PBE predicts that ordered W0.6Mo0.4(100) surface in C2/m, no. 12 (19.5 Å thick film) has a mean distance to the nearest neighbour of 2.676 Å, a distance between the film's outermost nuclei of 17.80 Å and a shortest distance between two atoms of 2.552 Å.

PBEsol gives a neutral Cr-on-Mn antisite defect in manganese thiochromite in Fd-3m, no. 227 (28-atom supercell, elemental reference states) a formation energy of 0.8 eV.

LDA gives TiCoSi in Pnma a density of states within about 0.4 eV of the Fermi level of 0.766 states/eV per atom.

PBEsol predicts that a substitutional Sn impurity at the Sb site in ordered InP0.5As0.25Sb0.25 in P1, no. 1 (substitution level 1/4) has a substitution energy of 0.8 eV.

LDA predicts that GaAl2NAs2(100) surface in Imm2, no. 44 (5.7 Å thick film) has an ionization energy of 5.3 eV.

r2SCAN+D3(BJ) predicts that a sheet of BiSb5Se2Te7 in Cm (1 layer) (remark: doubtful) has an electron affinity of 4.4 eV.

MACE-MPA-0 (machine-learned potential) predicts that a neutral Na interstitial in Na3Ag2Cl5 in Immm (30-atom cell, from the pure elements) has a formation energy of -1.2 eV.

PBE gives Sn2SiHfO8 in Pmmm, no. 47 (remark: doubtful: it includes the strain energy of another functional's geometry) a formation energy of -2.2 eV per atom.

PBEsol gives D1a MoNi4 (remark: doubtful: it includes the strain energy of another functional's geometry) a formation energy of -0.1 eV per atom.

revPBE predicts that SrCeO3 in P3m1 has a calculated widest gap near the Fermi level of 1.876 eV and a calculated gap between filled and empty levels of 1.876 eV.

r2SCAN predicts that ZrSn3Si4S2O14 in Pm, no. 6 has a density of 4.610 g/cm³, a mean distance to the nearest neighbour of 1.734 Å, a lattice constant a of 6.118 Å, a lattice constant b of 6.663 Å, a lattice constant c of 7.543 Å and a β of the conventional cell of 96.69 °.

HSE06@PBE gives a neutral Ga-on-In antisite defect in ordered In0.5Ga0.5N in P-4m2, no. 115 (32 atoms/cell) a calculated widest gap near the Fermi level of 1.206 eV and a calculated gap between filled and empty levels of 1.206 eV. In the lab, In0.5Ga0.5N (alloy, wurtzite, P63mc) shows a band gap of 1.75 eV (film, 295 K, optical absorption).

PET-OMat-S+D3(BJ) (machine-learned potential) gives a sheet of HfZrS3Se in Cm (1 layer) a formation energy of -1.5 eV per atom.

PBEsol predicts that nickel disilicide(111) surface in Fm-3m, no. 225 (18.7 Å thick film) has a calculated band gap of 0.0 eV.

r2SCAN predicts that ordered InP0.5As0.5(11-20) surface in R3m, no. 160 (8.6 Å thick film) has an ionization energy of 5.3 eV.

HSE06@PBE gives a neutral O-site vacancy (2-fold site) in BaPbZr2O6 in Pmm2, no. 25 (30 atoms/cell) a calculated widest gap near the Fermi level of 2.085 eV and a calculated gap between filled and empty levels of 1.459 eV.

WC predicts that Pt3SiGe in Cmcm has a density of states within about 0.4 eV of the Fermi level of 0.370 states/eV per atom.

PBE gives Mn2SbBi(11-20) surface in P-6m2, no. 187 (8.4 Å thick film) a surface energy of 0.8 J/m².

LDA gives a neutral Mo vacancy in MoCr2Si6 in C222 (36-atom cell, from the pure elements) (remark: doubtful: it includes the strain energy of another functional's geometry) a formation energy of 3.3 eV.

PET-OMat-S (machine-learned potential) gives Cu2Ga2S3Se in C2 a formation energy of -0.5 eV per atom.

PBE+D3(BJ) predicts that a substitutional Al impurity at the Ga site (site 3 of 8) in ordered GaTe0.375Se0.5S0.125 in P3m1, no. 156 (substitution level 1/24) has a calculated widest gap near the Fermi level of 0.417 eV and a calculated gap between filled and empty levels of 0.417 eV.

PBEsol predicts that ordered SrZr0.5Ti0.5O3(100) surface in I4/m, no. 87 (8.4 Å thick film) has an ionization energy of 6.1 eV.

PBE predicts that SrAgSeF in P4/nmm, no. 129 has a lattice constant a of 4.202 Å, a lattice constant c of 9.365 Å, a density of 5.893 g/cm³, a mean distance to the nearest neighbour of 2.657 Å and a shortest distance between two atoms of 2.522 Å. Measurements on it find a = 4.165 Å.

PBE predicts that Al4Ga2NP2As3 in Cm, no. 8 (remark: doubtful: it includes the strain energy of another functional's geometry) has a formation energy of -0.4 eV per atom.

PBEsol gives the (110) surface of zinc-blende InP in F-43m (16.6 Å film) an electron affinity of 4.2 eV. Measurements on the (110) surface of InP (F-43m) find an electron affinity of 4.4 eV ((110) face, derived from the photoelectric threshold).

LDA gives Ru3Ga(0001) surface in P6_3/mmc, no. 194 (6.5 Å thick film) a magnetic moment of 0.0 μB per atom.

LDA predicts that a free-standing 2D crystal of MnSSe in P2/m, no. 10 (1-layer) has a cleavage energy of 0.4 J/m².

PBEsol predicts that a substitutional Cu impurity at the Mg site in MgCd2Se3 in P2_1, no. 4 (substitution level 1/4) has a substitution energy of 2.9 eV.

PBEsol predicts that the (100) surface of Al3PAs2 in I-4m2 (9.9 Å film) has an ionization energy of 5.4 eV.

r2SCAN gives Al12P9SbAs2 in Cm, no. 8 (remark: doubtful) an electron effective mass of 0.32 electron masses.

PBEsol gives a neutral In-site vacancy in CuAu-I ordered In0.5Ga0.5As in P-4m2, no. 115 (32 atoms/cell) a mean outward shift of the defect site's first shell of neighbours of -0.368 Å and a largest shift of a host atom of 0.408 Å.

BLYP gives a neutral Y-site vacancy (site 2 of 3) in monoclinic yttrium oxide in C2/m, no. 12 (30 atoms/cell) a net spin moment of the cell of 3 μB and a largest spin moment on one atom of 0.618 μB.